Crystal & Symmetry & Case & Theory & Result & lab value \\
\hline
O$_{12}$Se$_{3}$W & C2 & under uniaxial strain of +1% in the [001] direction & N12 & calculated minimum direct energy gap 0.210 eV & - \\
CdF$_{8}$Mg$_{3}$ & Cmmm & (100) in-plane biaxial strain of +1.5% & PBEsol & calculated minimum direct energy gap 5.096 eV & - \\
SiO2 & P21/c & -3% biaxial strain in the (001) plane, other dimensions held & PBEsol0 & calculated minimum direct energy gap 8.343 eV & unstrained SiO2 (P42/mnm): optical gap = 8.75 eV (single crystal, 290 K, optical absorption threshold) \\
KCd2InS4 & I-42m & - & revM06 & calculated minimum direct energy gap 3.726 eV & - \\
PtS$_{6}$Se$_{2}$Zr$_{3}$ & P3m1 & - & HSE06+D3(BJ) & calculated minimum direct energy gap 1.769 eV & - \\
Mg$_{2}$Pb$_{4}$Se$_{5}$Te & P$\bar{3}$m1 & (11$\bar{2}$0) in-plane biaxial strain of +2.4% & PBEsol & calculated minimum direct energy gap 0.401 eV & - \\
C$_{22}$H$_{10}$Cl$_{4}$N$_{2}$ & P$\bar{1}$ & at 6 GPa & GW (G0W0@r2SCAN) & calculated minimum direct energy gap 2.759 eV & - \\
O$_{6}$Pb$_{2}$SbY & Fm$\bar{3}$m & - & DD-RSH-CAM & calculated minimum direct energy gap 4.436 eV; median of the energy distribution of optical transitions 8.149 eV & - \\